Simulation summary

With rev-vdW-DF2, we obtain for a (100)-oriented ordered Ta0.5Nb0.5Ru surface (P2/m) (13.5-Å-thick slab) an electron work function of 4.7 eV.
Calculations on a (11-20)-oriented MnNiTe2 surface (R-3m) (7.6-Å-thick slab) with DFT (PBEsol) yield an electron work function of 4.6 eV.
With DFT (PBE), we obtain for a (100)-oriented D023 Al3Hf surface (4.0-Å-thick slab) an electron work function of 4.0 eV.
As measured, MoTe2 (1T' (monoclinic), P21/m) has a work function of 4.5 eV (film, UPS). With PBE+D3(BJ), we obtain for a free-standing 2D crystal of MoTe2 (P2_1/m) (2-layer slab) an electron work function of 4.4 eV.